Simulation summary

| formula | space group | system | experiment | theory | calculated band-gap energy [eV] |
|---|---|---|---|---|---|
| zinc-blende GaSb | F-43m | - | band gap 0.67 eV (298 K) | HSE06 | 0.8 |
| SnGe2C | R3m, rhombohedral | at a pressure of 4 GPa | - | r²SCAN+SOC | 0.0 |
| CsRbCdMg2O4 | Cm, monoclinic | - | - | DD-RSH-CAM | 4.6 |
| RbLaSe2 | R-3m | - | - | PBEsol | 2.2 |
| PbSeS | Pmn21, orthorhombic | - | - | GLLB-SC | 1.2 |
| Zr2WNi | P4/mmm, tetragonal | - | - | HSEsol | 0.0 |
| Ta2O5 | Cmmm | - | Ta2O5 (phase not stated): band gap 4.1 eV (approximate value) | LDA | 2.1 |
| MoW3O12 | P4, tetragonal | - | - | HLE17 | 0.5 |
| GaAlSb2 | Pmm2, orthorhombic | - | - | DD-PBE0 | 0.9 |
| Lu3CuO6 | P-1, triclinic | +3% strain along [100], no Poisson relaxation | - | DD-r²SCANH+SOC | 2.3 |
| MgHgS2 | I-42d, tetragonal | - | - | SCAN0 | 3.1 |
| In5P2As3 | Cm, monoclinic | at a pressure of 1.5 GPa | In5P2As3 (alloy, F-43m): band gap 0.79 eV (film, 77 K, photoluminescence) | HSE06 | 0.9 |
| TiSnS2Se2 | P-3m1, trigonal | cell parameters taken from TiPtS2Se2 | - | LDA | 0.0 |
| RbKBr2F2 | Cmcm, orthorhombic | under biaxial strain of -1.5% in the (100) plane | - | MS2 | 2.8 |
| RuNO2F6 | Cmmm, orthorhombic | at a pressure of 6 GPa | - | HSE06+D3(BJ) | 3.5 |
| Cu4Ni2Sn3Sb3 | R32 | - | - | HISS+SOC | 0.0 |